{"compound": "In5P3As2", "space_group": "#8", "method": "PET-OMat-S (machine-learned potential)", "formation energy [eV/atom]": -0.23}
{"compound": "Ti4VN5", "space_group": "#71", "method": "DFT (PBEsol)", "formation energy [eV/atom]": -1.81}
{"compound": "In2SbI", "space_group": "#186", "system": "nanosheet, 1L nanosheet", "method": "SevenNet-0 (machine-learned potential)", "remark": "doubtful: it includes the strain energy of another functional's geometry", "formation energy [eV/atom]": -0.20}
{"compound": "Si4C2SnGe", "space_group": "I-4", "method": "MACE-MPA-0 (machine-learned potential)", "formation energy [eV/atom]": 0.28}
{"compound": "Ti3Ta3Ru4Cu2", "space_group": "#164", "method": "PET-OMAD-S (machine-learned potential)", "formation energy [eV/atom]": -0.33}
{"compound": "GaAl4Sb5", "space_group": "#160", "method": "DFT (r2SCAN)", "formation energy [eV/atom]": -0.26}
{"compound": "HfTiGe2", "space_group": "#38", "method": "DFT (PBE)", "formation energy [eV/atom]": -0.45}
{"compound": "CdHgPCl", "space_group": "#160", "method": "r2SCAN+D3(BJ)", "remark": "doubtful: it includes the strain energy of another functional's geometry", "formation energy [eV/atom]": -0.35}
{"compound": "WNb", "space_group": "#65", "method": "DFT (LDA)", "formation energy [eV/atom]": -0.07}
{"compound": "AlIn3Sb3As", "space_group": "#160", "method": "revPBE+D3(BJ)", "remark": "doubtful: it includes the strain energy of another functional's geometry", "formation energy [eV/atom]": -0.02}
{"compound": "Na3LiGe8N12", "space_group": "Cm", "method": "PET-OMat-S (machine-learned potential)", "formation energy [eV/atom]": -0.29}
{"compound": "Li15Si4", "space_group": "I-43d", "measured": "formation enthalpy -437 kJ/mol, or -0.2384 eV/atom (powder, 298 K)", "method": "PET-OMAD-S (machine-learned potential)", "formation energy [eV/atom]": -0.24}
{"compound": "HfTaSe4", "space_group": "#10", "system": "nanosheet, 1L nanosheet", "method": "DFT (LDA)", "remark": "doubtful: it includes the strain energy of another functional's geometry", "formation energy [eV/atom]": -0.98}
{"compound": "CsKMnH6", "space_group": "F-43m", "method": "DFT (PBEsol)", "formation energy [eV/atom]": -0.11}
{"compound": "TiPtSe3Te", "space_group": "#8", "method": "rev-vdW-DF2", "remark": "doubtful: it includes the strain energy of another functional's geometry", "formation energy [eV/atom]": -0.64}
{"compound": "BiSb3Se2Te2S2", "space_group": "Cm", "method": "PBE+D4", "formation energy [eV/atom]": -0.25}
{"compound": "yttrium niobate", "space_group": "#13", "method": "DFT (PBEsol)", "formation energy [eV/atom]": -3.30}
{"compound": "Janus SnSSe", "space_group": "P3m1", "method": "PBE+D3(BJ)", "formation energy [eV/atom]": -0.44}
{"compound": "Ti2S3Te", "space_group": "#156", "method": "PBE+D3(BJ)", "formation energy [eV/atom]": -1.12}
{"compound": "PbCdSnSe3", "space_group": "#8", "method": "PET-OMat-S (machine-learned potential)", "formation energy [eV/atom]": -0.48}
{"compound": "Tl3AsSeS2", "space_group": "Cm", "method": "MACE-MPA-0 (machine-learned potential)", "formation energy [eV/atom]": -0.32}
{"compound": "InAlNSb", "space_group": "#156", "method": "DFT (PBEsol)", "formation energy [eV/atom]": -0.01}
{"compound": "Mg6P3BrCl2", "space_group": "#155", "method": "DFT (PBEsol)", "formation energy [eV/atom]": -0.89}
{"compound": "potassium phosphide", "space_group": "#194", "method": "DFT (PBE)", "formation energy [eV/atom]": -0.23}
{"compound": "CsSn2Cl5", "space_group": "I4/mcm", "method": "PET-OMAD-S (machine-learned potential)", "formation energy [eV/atom]": -1.34}
{"compound": "cesium tellurium iodide", "space_group": "#225", "method": "PW91", "remark": "doubtful: it includes the strain energy of another functional's geometry", "formation energy [eV/atom]": -0.98}
{"compound": "AuCu2Sn", "space_group": "#63", "method": "AM05", "remark": "doubtful: it includes the strain energy of another functional's geometry", "formation energy [eV/atom]": -0.06}
{"compound": "TiIrO4", "space_group": "#65", "method": "DFT (PBEsol)", "formation energy [eV/atom]": -1.93}
{"compound": "WNbO4", "space_group": "#65", "method": "optB88-vdW", "remark": "doubtful: it includes the strain energy of another functional's geometry", "formation energy [eV/atom]": -2.47}
{"compound": "epsilon-Ag3Sn", "space_group": "Pmmn", "measured": "formation enthalpy -18.76 kJ/mol (298.15 K, solid-state EMF at 327-427 K)", "method": "DFT (r2SCAN)", "remark": "doubtful: it includes the strain energy of another functional's geometry", "formation energy [eV/atom]": 0.02}
{"compound": "Sb6STe8", "space_group": "C2/m", "method": "PET-OMat-S+D3(BJ) (machine-learned potential)", "formation energy [eV/atom]": -0.15}
{"compound": "hafnium ditelluride", "space_group": "#164", "system": "nanosheet, 1L nanosheet", "method": "MACE-MPA-0 (machine-learned potential)", "remark": "doubtful: it includes the strain energy of another functional's geometry", "formation energy [eV/atom]": -0.84}